First-principles data

At the GGA-PBEsol level, tetragonal indium aluminum nitride (InAl2N3) in I-4m2 shows a cell volume per atom of 12.0 Å3/atom.

At the PET-OMat-S (machine-learned potential) level, trigonal ordered ZnS0.5Te0.5 in P3m1 (+2% biaxial strain in the (0001) plane) shows a cell volume per atom of 25.5 Å3/atom.

According to r²SCAN, rhombohedral intermetallic RuMo in R-3m has a resistivity–mean free path product in the basal plane of 4.181 10⁻¹⁶ Ω m² and a product of resistivity and electron mean free path along the c direction of 6.277 10⁻¹⁶ Ω m².

According to GGA-PBEsol, wurtzite MgO in P63mc has a c33 of 105.8 GPa, a c44 of 60.94 GPa, a νH of 0.337, a polycrystalline longitudinal elastic wave velocity vl of 7.693 km s⁻¹, a vt (polycrystal) of 3.813 km s⁻¹ and a ΘD (elastic) of 558.9 K. Experimentally, MgO (Fm-3m) has a Poisson's ratio of 0.18 (298 K) and a transverse speed of sound of 6.03 km/s (295 K, Voigt-Reuss-Hill average of measured elastic constants). Experimentally, MgO (periclase, Fm-3m) has a longitudinal speed of sound of 9.7 km/s (298 K, isotropic aggregate (VRH)) and a Debye temperature of 942 K (298 K, from elastic constants, from room-temperature elastic data).